Simulation summary

cuprite (Cu2O), +0.75% biaxial strain in the (001) plane
functional: GW (G₀W₀@PBE)
theoretical VBM–CBM gap: 1.1 eV
lab value: unstrained Cu2O (cuprite, Pn-3m): band gap = 2.17 eV

As1 Bi1 Ge2 Te5 in P3m1
functional: rev-vdW-DF2
theoretical VBM–CBM gap: 0.3 eV

BaSrHfTiO6 in P4/nmm, -2.25% biaxial strain in the (001) plane
functional: HSE06
theoretical VBM–CBM gap: 3.4 eV

C1 N1 Nb1 Ta1 in R3m, +2.25% shear strain between [1-100] and [0001]
functional: r2SCAN
theoretical VBM–CBM gap: 0.0 eV

Ge1 Si1 in Amm2, on the lattice of SiSn
functional: PBE
theoretical VBM–CBM gap: 0.0 eV
lab value: Si0.5Ge0.5 (alloy, amorphous): optical gap = 1.43 eV (film, hydrogenated a-Si,Ge:H, about 50 at.% Ge, magnetron sputtered, Tauc plot)

Cd1 Mg2 Se4 Zn1 in Pm
functional: LDA
theoretical VBM–CBM gap: 1.2 eV

Al1 Ga1 N2 in Pm
functional: PBEsol
theoretical VBM–CBM gap: 1.8 eV

Pb3 S2 Te1 in I4/mmm
functional: HSEsol
theoretical VBM–CBM gap: 0.3 eV

CuPt-ordered InAlP2, -3.6% biaxial strain in the (0001) plane, other dimensions held
functional: HSE06@PBE
theoretical VBM–CBM gap: 1.7 eV
lab value: Al0.5In0.5P (alloy, F-43m): smallest direct gap = 2.69 eV (film, 5 K)

O2 Si1 in R32
functional: GLLB-SC
theoretical VBM–CBM gap: 10.0 eV
lab value: O2 Si1 (phase not stated): band gap = 9.0 eV (300 K)

N2 Ti1 W1 in P-6m2, +2% biaxial strain in the (0001) plane, other dimensions held
functional: PBEsol
theoretical VBM–CBM gap: 0.0 eV

Mo2 S1 Se3 in P3m1
functional: HSE06@PBE
theoretical VBM–CBM gap: 1.1 eV

Ni3 Sb1 in P6_3/mmc
functional: PBE
theoretical VBM–CBM gap: 0.0 eV

Al3P2As in C222, +0.8% biaxial strain in the (001) plane
functional: HSE06@PBE
theoretical VBM–CBM gap: 2.0 eV

rutile TiO2 in P42/mnm, -1.5% biaxial strain in the (100) plane
functional: GFN1-xTB (tight binding)
theoretical VBM–CBM gap: 1.5 eV
lab value: unstrained TiO2 (rutile, P42/mnm): band gap = 3.05 eV (298 K)

Al2 C4 Mo3 Ti3 in P3m1, +1% biaxial strain in the (10-10) plane
functional: PBEsol
theoretical VBM–CBM gap: 0.0 eV